Lu2CuAl intermetallic (P4/mmm, tetragonal) / r2SCAN / mass density 8.91 g/cm³ / ΔE vs. competing phases 25 meV per atom / atomization energy per atom 4.37 eV/atom / density of states at the Fermi energy 0.52 per eV per atom
lithium lanthanum cobalt oxide (LiLa2CoO6) (R-3, rhombohedral) / r2SCAN+U / formation energy per atom -2.58 eV/atom
CaVSi2O6 (C2/c), neutral Si vacancy / r2SCAN+U / change in total supercell magnetisation on introducing a vacancy 0.58 μ_B
rhodium hafnium oxide (Rh2Hf3O9) (C2/c, monoclinic) / r2SCAN / shear modulus G 86 GPa / Young's modulus (Y) 225 GPa
copper sulfide (Cu4S3) (P63/m, hexagonal) / r2SCAN / volume 19.1 A^3/atom
magnesium nickel germanide (MgNi2Ge2) (I4/mmm, tetragonal), (103) facet / RPBE / DFT-RPBE adsorption energy E_ads of H 0.09 eV / DFT-RPBE adsorption energy E_ads of S -0.83 eV / hydrogen adsorption energy minus sulfur adsorption energy calculated with the RPBE functional 0.92 eV
beryllium vanadium oxide (BeV2O4) (P21/c, monoclinic) / r2SCAN+U / computed bandgap 0.94 eV
PdAlO4 (Cmmm), (010) surface / r2SCAN / γ_surf 0.65 J/m²
δ′-NbN (P63/mmc) / r2SCAN / volume 10.8 A^3/atom; vs observed: volume 10.55 Å³/atom (diffraction)
FePd6Pb2 (I4/mmm) / r2SCAN / volume 16.9 A^3/atom
B8 Ba23 Ge1 O24 Sb8 (P3m1, trigonal) / r2SCAN / computed fundamental gap including spin–orbit effects 0.96 eV
As2O3 (P21) / r2SCAN+rVV10 / B0 20 GPa; vs observed: As2O3 (P21/c): bulk modulus 15.4 GPa (fitted together with its high-pressure forms, by compression)
CsLaIr4Si4 (P4/nmm) / r2SCAN / computed bandgap 0.00 eV
scheelite-type HfGeO4, element: O, temperature: 1200, vacancies: 2 / PET-MAD corrected by r2SCAN, by classical dynamics / activation energy for O diffusion with 2% O vacancies from MD with a DFT-corrected potential 1.15 eV
sodium rhenium nitride (NaReN2) (P21/m, monoclinic) / r2SCAN / net magnetic moment μ 0.00 μB per atom
Ba4Pb2CuTi4TaNb2O22 (P4/mmm) / r2SCAN / mass density 6.33 g/cm³ / ΔE vs. competing phases 42 meV per atom / atomization energy per atom 6.25 eV/atom
francium cesium sulfide (FrCsS) (Pnma, orthorhombic) / rev-vdW-DF2 / formation energy per atom -1.06 eV/atom
tungsten molybdenum oxide (WMoO6) (Pnma, orthorhombic) / HSE06 / volume 14.2 A^3/atom
O10 Te8 Th9 (I4/mmm, tetragonal) / r2SCAN+rVV10 / net magnetic moment μ 0.00 μB per atom
manganese germanide (Mn5Ge) (Cmmm, orthorhombic) / r2SCAN / mass density 6.90 g/cm³ / ΔE vs. competing phases 23 meV per atom / atomization energy per atom 3.42 eV/atom / density of states at the Fermi energy 0.66 per eV per atom
copper tantalum oxide (CuTaO3) (R-3, rhombohedral) / HSE06 / net magnetic moment μ 0.00 μB per atom
B2 S4 Sr1 (P21/c, monoclinic) / the study of doping limits (r2SCAN, against HSE06's band edges) / CBM energy minus n-type Fermi-level pinning energy 1.63 eV / Fermi-level limit for hole doping, measured upward from the top of the valence band 0.16 eV / max(n-type doping limit below CBM, p-type doping limit above VBM) 1.63 eV
GeTe (P3m1) / rev-vdW-DF2 / formation energy per atom -0.07 eV/atom; vs observed: GeTe (R3m): formation enthalpy -33.5 kJ/mol
Ca2 Fe1 Nb3 Nd2 O14 (P2/c, monoclinic) / r2SCAN+U / formation energy per atom -3.22 eV/atom
Ni2Pd (P2/m) / r2SCAN / computed bandgap 0.00 eV
barium aluminum tin oxide (Ba5Al12SnO24) (P3, trigonal) / r2SCAN / formation energy per atom -3.21 eV/atom
YMnBi2 intermetallic (P4/nmm, tetragonal) / r2SCAN / site magnetic moment (max.) 4.24 μ_B / net magnetization 0.00 T / unsigned degree of spin polarisation at EF 0.00 % / lowest energy among non-FM spin configurations, referenced to FM -4 meV per magnetic atom
Al7 Bi1 Cu16 Ga8 Te32 (P-4, tetragonal) / HSEsol / computed bandgap 1.38 eV
L11 PtAg (R-3m) / r2SCAN / shear modulus G 58 GPa / Young's modulus (Y) 158 GPa
C1 Hf3 O8 (I-42m, tetragonal) / r2SCAN / computed Eg (direct) 4.89 eV
barium thorium oxide (Ba2Th3O8) (P-1, triclinic), (100) facet / r2SCAN / γ_surf 0.72 J/m²
O4 P1 Rh1 (Cmcm, orthorhombic) / r2SCAN / volume 10.6 A^3/atom